Calculated properties

rVV10 run on SnWS2Se2 (Cm) finished: density of electronic states g(E) within roughly 0.2 eV on either side of the Fermi level = 0.251 states/eV per atom
RPBE run on Cd2SnO4 (cadmium stannate) (Pbam) finished: heat of formation = -1.21 eV/atom
HSE06@PBE run on hexagonal diamond silicon (P63/mmc), -2.25% (0001) biaxial strain, out-of-plane dimension fixed finished: theoretical bandgap = 0.93 eV [expt.: unstrained Si (4-layer polytype, P63/mmc): band gap 1.2 eV (optical transmission)]
PBE run on cotunnite HfO2 (Pnma), +2% biaxial strain in the (010) plane finished: volume per atom = 10.3 Å^3/atom [expt.: unstrained HfO2 (P21/c): volume 11.53 Å³/atom (diffraction)]
PBE run on RbLiTa2O6 (Pmm2) finished: CBM effective mass = 0.49 m₀
PET-MAD-S 1.6 (machine-learned potential) run on In6As5Sb (Pm), strained +4.5% in shear between [010] and [100] finished: strain energy = 4.843 meV per atom, shear component of the stress tensor = 1.196 GPa
PBE+D3(BJ) run on Mg2Zn2TeSe3 (Fmm2) finished: hole eff. mass (directional harmonic avg.) = 0.369 m₀
PET-OMat-S (machine-learned potential) run on YBi2Pb (P4/mmm) finished: bulk modulus B_0 = 48 GPa
PBEsol run on ScBiFe2O6 (R3) finished: volume per atom = 11.4 Å^3/atom
SevenNet-0 (machine-learned potential) run on TaMo3C4 (Pm-3m) finished: lowest ω_opt(Γ) (< 0 if imaginary) = -133.1 cm^-1
LDA run on SnCdO2 (Cm) finished: heat of formation = -1.30 eV/atom
r2SCAN run on WMoO6 (Cmmm) finished: CBM effective mass = 0.26 m₀
PBEsol run on HfSiC2 (P63mc), using the TiSiC2 cell parameters (remark: doubtful) finished: static dielectric constant ε_0 = 20.8
SCAN run on SnSiO4 (F-43m) finished: theoretical bandgap = 3.62 eV
HSE06@PBE run on MgZnHfSnO6 (R3), +2.4% strain applied along the [0001] axis finished: theoretical bandgap = 4.93 eV
SevenNet-l3i5 (machine-learned potential) run on δ2-molybdenum mononitride, +1.6% (11-20) biaxial strain, out-of-plane dimension fixed finished: strain energy = 13.65 meV per atom, average in-plane stress (tensile positive) = 12.89 GPa
PBEsol run on Ba2Mn2As2O (P63/mmc) (remark: not the ground state) finished: lowest ω_opt(Γ) (< 0 if imaginary) = 41.78 cm^-1
PBE run on zinc-blende cadmium selenide (F-43m), -0.5% strain applied along the [110] axis finished: strain energy = 0.099 meV per atom, uniaxial tensile stress (negative in compression) = -0.208 GPa
MACE-MPA-0 (machine-learned potential) run on HfCr2N3 (I4/mmm) finished: volume per atom = 10.1 Å^3/atom
r2SCAN run on La2ScAlO6 (R-3) finished: theoretical bandgap = 4.99 eV
LDA run on Si5C7 (Amm2) finished: volume per atom = 12.7 Å^3/atom
GFN1-xTB (tight binding) run on NbSSe (P-3m1), P-3m1-type order, 10% pairs of dissimilar atoms finished: density of electronic states g(E) within roughly 0.4 eV on either side of the Fermi level = 1.022 states/eV per atom, energy measured from that of the P-6m2 ordering with an unlike-pair fraction of 30% = 43.18 meV per atom
PET-OMAD-S (machine-learned potential) run on In2GaAlS6 (P-6m2), at p = 2 GPa finished: volume per atom = 20.2 Å^3/atom
PBE run on TiGe (P63/mmc) finished: density of electronic states g(E) within roughly 0.2 eV on either side of the Fermi level = 0.304 states/eV per atom
PBEsol run on layered lithium nickel oxide (R-3m) finished: density = 4.915 g/cm^3, ⟨d_NN⟩ = 1.985 angstrom, lattice parameter along the a axis = 2.858 angstrom, lattice parameter c = 13.99 angstrom, avg. NN distance at the Ni site (6 neighbors) = 1.946 angstrom [expt.: density 4.8 g/cm³, a = 2.878, c = 14.19 Å (α-NaFeO2 type)]
LDA run on MgHgS2 (R3m) finished: CBM effective mass = 0.10 m₀
PBE0@PBE run on LiNbO2 (lithium niobite) (P63/mmc), +2% biaxial strain parallel to (0001) finished: theoretical bandgap = 2.96 eV
r2SCAN run on LiNiMnO4 (Imma) finished: net magnetic moment μ = 0.57 Bohr magnetons per atom
PET-OMat-S (machine-learned potential) run on Ag3In (P-3m1), +2.4% biaxial strain parallel to (0001) (remark: without LO-TO splitting) finished: highest phonon wavenumber at q = 0 (without LO–TO splitting) = 155 cm^-1
SevenNet-0 (machine-learned potential) run on Fe5CoPtCu (P4/mmm) finished: heat of formation = -0.05 eV/atom
EAM (force field) run on Pd3Au5 (I4/mmm) finished: elastic constant C44 = 53.09 GPa
HSE06 run on SnS2 (tin disulfide), atomically thin sheet finished: valence band maximum below the vacuum level = 7.42 eV